claudetite (As2O3) in #14
functional: r2SCAN0
theoretical minimum direct band gap: 6.49 eV
observed: band gap 4.0 eV (monoclinic)

vaesite (NiS2)
functional: PBE0
heat of formation: -0.63 eV/atom
observed: formation enthalpy -140 kJ/mol (298 K)

BaEr2ZnO5 in Pnma
functional: HSE06+D3
heat of formation: -3.15 eV/atom

cubic Laves phase ZrMo2
functional: DFT-r2SCAN
elastic modulus C44: 67.0 GPa
elastic modulus C66: 67.0 GPa

La2Zr2O7 pyrochlore
functional: MS2
bulk modulus B_0: 168 GPa
observed: bulk modulus 168 GPa (powder, synchrotron XRD in a diamond anvil cell)

orthorhombic SiS2
functional: DFT-PBE
heat of formation: -0.68 eV/atom
observed: formation enthalpy -250.6 kJ/mol (298 K)

chalcopyrite CdGeAs2
functional: DFT-r2SCAN
transverse sound velocity v_t: 2.37 km s⁻¹

calcite CaCO3
functional: HSE06+D3
static k value: 8.0
observed: static permittivity 8 (calcite, typical rounded value, at MHz to GHz)

cubic CsCaCl3
functional: HSEsol
theoretical minimum direct band gap: 6.90 eV

monoclinic ZnAs2
functional: BEEF-vdW
heat of formation: -0.15 eV/atom
observed: formation enthalpy -7.6 kcal/mol, or -0.11 eV/atom (298 K)

cubic BaSnO3 in #221
functional: DFT-PBEsol
remark: of the electrons alone, at long wavelengths
optical index n: 2.23
birefringence: 0.000
observed: refractive index 1.94 (cubic perovskite, single crystal, at 1000 nm)

cubic Cu3CdTi4O12 in #204
functional: r2SCAN+D3
lattice parameter a: 7.362 Å
observed: a = 7.384 Å (ceramic)